First-principles data

[AMSET (on r²SCAN's bands)] SbS2 [P21]: electron mobility (μ_e) of the cell's absorber = 41.1 cm² V⁻¹ s⁻¹, μ_p in the cell = 27.8 cm² V⁻¹ s⁻¹
[r²SCAN] Mn2Co3Si [Cmmm], (132) surface: specific surface energy = 2.34 J/m^2
[r²SCAN+rVV10] YTlS2 [R-3m]: net spin moment = 0.00 Bohr magnetons per atom
[AFQMC on cohesion (with the RPA's size correction)] Li2CdGeS4 [I-4]: auxiliary-field QMC cohesive energy E_coh = 3.583 eV per atom, relative correlation contribution to the cohesive energy = 36 %
[diffusion Monte Carlo on cohesion (with LDA's fixed nodes, against r²SCAN)] Al4SiO8 [C2/m]: DMC correction to E_coh = 0.02 eV per atom
[HSE06 fit to orders, Monte Carlo] V2HfO6 [Pbcn], transition: Curie: T_C from J_ij fitted to HSE06 energies of spin configurations = 39 K
[r²SCAN+rVV10] Bi6WO12 [R-3]: G = 28 GPa, Young's modulus E = 75 GPa
[r²SCAN+rVV10] MgHgSn2P4 [I-4], (101) surface (remark: may be polar): specific surface energy = 0.88 J/m^2
[HSE] CdBaPF [P4/nmm]: calculated direct gap E_g^dir = 1.87 eV
[r²SCAN+rVV10] ZnNi2Ge [Fm-3m]: density = 9.08 g cm⁻³, energy above the convex hull of competing phases = 43 meV per atom, E_coh per atom = 4.12 eV per atom, density of states at the Fermi level = 0.44 per eV per atom
[an optimally tuned hybrid (PBE-based)] anatase TiO2 [I41/amd]: calculated lowest direct band gap minus fundamental band gap from the optimally tuned hybrid = 0.34 eV, optimally tuned α_SR = 20.6 %, second central moment of the Wannier function used in the tuning procedure = 1.12 Å²
[AMSET (on r²SCAN's bands)] CdBi2O5 [Pbca], light: 638, lifetime: 1, gap: HSE06, bands: semilocal, shift: -0.17 (remark: with an input set by hand): electron mobility (μ_e) of the cell's absorber = 53.4 cm² V⁻¹ s⁻¹, μ_p in the cell = 2.1 cm² V⁻¹ s⁻¹
[r²SCAN] Li2Ca3Ga9 [Immm]: density = 4.76 g cm⁻³, energy above the convex hull of competing phases = 6 meV per atom, E_coh per atom = 3.00 eV per atom, density of states at the Fermi level = 0.23 per eV per atom
[r²SCAN] Al4Co5Mn [P4/mmm] (remark: the magnetic order is undecided): largest local moment = 3.17 Bohr magnetons, magnetisation μ_0M = 0.49 T, spin polarization ratio at the Fermi energy (absolute value) = 40 %, FM stabilisation energy against the most favourable competing order = 0.0 meV per magnetic atom
[r²SCAN] monoclinic ScOF: net spin moment = 0.00 Bohr magnetons per atom
[r²SCAN] scheelite-type RuKO4: largest local moment = 0.37 Bohr magnetons, magnetisation μ_0M = 0.00 T [experiment: ordered moment = 0.57 μB (for Ru, estimated from a single weak magnetic reflection, at 3.5 K, by neutron diffraction, on a powder)]
[r²SCAN+rVV10] Al4CdSb4S [I-4]: G = 28 GPa, Young's modulus E = 72 GPa
[r²SCAN+U] PbCuF6 [P-1]: compression modulus = 28 GPa
[r²SCAN] Co2N [Pnnm], (101) surface: specific surface energy = 1.14 J/m^2
[r²SCAN] Co3Mn5 [Cmmm]: largest local moment = 3.41 Bohr magnetons, magnetisation μ_0M = 1.67 T, spin polarization ratio at the Fermi energy (absolute value) = 87 %
[HSE] V2HoCaO6 [Pc]: HSE06 Young's modulus = 259 GPa, G = 101 GPa, K = 195 GPa, G_min = 84.4 GPa, universal elastic anisotropy index A^U = 0.082
[r²SCAN] Rb2SbF5 [Cmcm]: density = 4.32 g cm⁻³, energy above the convex hull of competing phases = -57 meV per atom, E_coh per atom = 3.88 eV per atom
[r²SCAN] rhombohedral Fe17Y2: G = 73 GPa, Young's modulus E = 187 GPa
[r²SCAN] Ti2NbTl [Cmcm]: G = 53 GPa, Young's modulus E = 139 GPa